DFT (PBEsol) run on MnVCS (space group #156), +2.4% (0001) biaxial strain (remark: doubtful) finished: ΔE vs. the undeformed cell = 12.16 meV per atom
LAK run on Li2SbNbO6 (space group R3) finished: calculated minimum vertical band gap = 3.746 eV
DFT (PBEsol) run on GeFe2O4 (space group Fd-3m), -1.2% biaxial strain in the (110) plane finished: volume per atom = 10 Å3/atom; vs measured: unstrained GeFe2O4 (Fd-3m): volume 10.63 Å³/atom (diffraction)
PET-OMAD-S (machine-learned potential) run on ScGa2Al3N6 (space group P3m1) finished: volume per atom = 11 Å3/atom
rev-vdW-DF2 run on WReSe3Te (space group #156) finished: lowest q = 0 optical phonon frequency ν_opt (minus sign if imaginary) = 11.26 cm-1
r2SCAN+D3(BJ) run on MoReSe4 (space group #187), at 3 GPa finished: volume per atom = 19 Å3/atom
MACE-MPA-0 (machine-learned potential) run on Li4Rh2CdPb (space group #160) finished: elastic stiffness c44 = 16.91 GPa, isotropic Poisson ratio (VRH) = 0.357, longitudinal wave velocity of the polycrystalline aggregate = 3.516 km/s, vt (polycrystal) = 1.656 km/s, Debye temperature from elastic wave velocities = 219.0 K
DFT (PBEsol) run on Fe5Co4Ni (space group #123) finished: spin polarization near the Fermi level = -68.24 %, largest single-site spin moment (m_max) = 2.722 Bohr magnetons
DFT (PBEsol) run on ZnMnO2 (space group #99) finished: density of states within about 0.2 eV of the Fermi energy = 0.243 states/eV per atom, ⟨vF⟩ = 4.875 10⁵ m/s, spin polarization near the Fermi level = 18.91 %, largest single-site spin moment (m_max) = 3.441 Bohr magnetons
LAK run on SbFeO3 (space group #161), non-spin-polarized finished: density of states within about 0.2 eV of the Fermi energy = 0.601 states/eV per atom
DFT (PBEsol) run on pyrite-type platinum diarsenide finished: calculated band gap = 0.2 eV; vs measured: band gap 0.8 eV (thermal gap)
HSE06 hybrid DFT run on HfPtS4 (space group #10), +2.4% (100) biaxial strain finished: calculated band gap = 1.3 eV
DFT (PBE) run on silicon carbide (space group #166), +0.8% [11-20] uniaxial strain finished: lattice parameter a = 3.100 Å, c-axis length = 16.02 Å, density = 2.983 g/cm3, mean NN distance = 1.762 Å, min. C–1NN distance = 1.615 Å, longest C–neighbour distance in the first coordination sphere = 1.615 Å; vs measured: unstrained SiC (alpha, P63mc): density 3.15 g/cm³ (single crystal)
PBEsol+SOC run on TlBi (space group Pm-3m) finished: volume per atom = 30 Å3/atom
DFT (PBE) run on ordered Ge0.5Si0.5O2 (space group #5), at 3 GPa (remark: doubtful) finished: hole effective mass (harmonic mean over directions) = 3.711 m_e
mBJ run on ordered Zn0.5Cd0.5Ga2O4 (space group #216), at 5 GPa finished: calculated band gap = 4.2 eV
HSE06 hybrid DFT run on TiGe (space group #216) finished: calculated band gap = 0.7 eV
DFT (PBEsol) run on alpha-Ga2O3 (space group R-3c), +1.2% uniaxial strain along [11-20] finished: average transverse strain = -0.346 %
DFT (PBEsol) run on ordered WSe1.5S0.5, 2D sheet finished: hole effective mass (harmonic mean over directions) = 0.438 m_e
DFT-LDA run on ordered NbAs0.5P0.5 (space group #44), +0.5% [100] uniaxial strain (remark: doubtful) finished: density of states within about 0.2 eV of the Fermi energy = 0.185 states/eV per atom
HSE06 hybrid DFT run on ordered In0.25Ga0.25Al0.5As0.75Sb0.25 (space group #4), at 4.5 GPa finished: calculated minimum vertical band gap = 1.596 eV
optB88-vdW run on RuMoP (space group #189) (remark: doubtful: it includes the strain energy of another functional's geometry) finished: ΔHf = -0.2 eV per atom
r2SCAN meta-GGA run on Zr2TiGeO8 (space group #8), -3.6% (010) biaxial strain, out-of-plane dimension fixed finished: calculated band gap = 3.6 eV
PET-OMat-S (machine-learned potential) run on GeBi2Te4, 2D sheet finished: ΔHf = -0.2 eV per atom